* W$_2$Mo$_2$S$_5$Se$_3$, two-dimensional crystal, +1.2% in-plane uniaxial strain perpendicular to the shortest lattice vector: DFT-PBEsol electron effective mass 0.42 m_e
* CoNi intermetallic (Pm$\bar{3}$m): AM05 density of states within about 0.2 eV of the Fermi level 1.855 states/eV per atom, mean Fermi velocity 2.112 10⁵ m/s, spin polarisation near the Fermi level -79.46 %, largest spin moment on one atom 1.635 μB [expt.: CoNi (alloy, Fm-3m): ordered moment = 1.8 μB (for Co, neutron diffuse scattering)]
* yttrium lutetium oxide YLuO$_3$ (Pm$\bar{3}$m): DFT-r2SCAN hole mass (harmonic mean over directions) 0.859 m_e
* LaMnSi2 (Cmcm): DFT-PBEsol longest distance from La to its first shell of neighbours 3.299 Å
* AlB2-type HfB$_2$ (P6/mmm), +0.8% strain applied along the [0001] axis: DFT-r2SCAN mean transverse strain -0.150 %
* wurtzite AlAs (P63mc): DFT-PBEsol (remark: without LO-TO splitting) highest zone-center phonon 357 cm-1 [expt.: AlAs (zinc blende, F-43m): highest zone-centre phonon = 363 cm⁻¹ (Raman)]
* Al$_8$Se$_5$S$_3$ (Pm), ε$_{biax}$ = +2.4% in the (001) plane, all other strains zero: PBE+D3(BJ) mean distance to the nearest neighbour 2.400 Å, shortest distance from Al to its first shell of neighbours 2.347 Å, longest distance from Al to its first shell of neighbours 2.570 Å
* zirconium hafnium oxide ZrHfO$_4$ (P2$_1$/c), -1.5% strain applied along the [001] axis: PBE0@PBE computed band gap 6.46 eV
* CoPdSn$_4$ intermetallic (P4/mmm): DFT-PBE density of states within about 0.2 eV of the Fermi level 0.427 states/eV per atom
* SnSi$_7$C$_8$ (P3m1), uniaxial [0001] strain of -3%, laterally clamped: DFT-PBEsol (remark: without LO-TO splitting) highest zone-center phonon 983 cm-1
* GeC$_3$O$_8$ (C2), +2% strain applied along the [100] axis: DFT (LDA) computed smallest direct gap 4.221 eV
* silver lithium scandium fluoride Ag$_2$LiScF$_6$ (Fm$\bar{3}$m), pressure: 6 GPa: DFT-PBE bulk modulus 87 GPa
* MgSiO$_3$ (Cm), pressure: 2.5 GPa: HSE06@PBE computed band gap 3.84 eV [expt.: MgSiO3 (enstatite, Pbca) at ambient pressure: band gap = 8.8 eV (300 K, normal-incidence specular reflectance)]
* RbBF$_4$ (Cmcm): SevenNet-0+D3(BJ) (machine-learned potential) (remark: without LO-TO splitting) highest zone-center phonon 1010 cm-1
* Na$_2$ClBr (Amm2): DFT-PBEsol volume 25.8 Å³/atom
* Se (Pmc2$_1$), pressure: 1.5 GPa: SCAN computed band gap 0.00 eV [expt.: Se (P3121) at ambient pressure: band gap = 1.74 eV]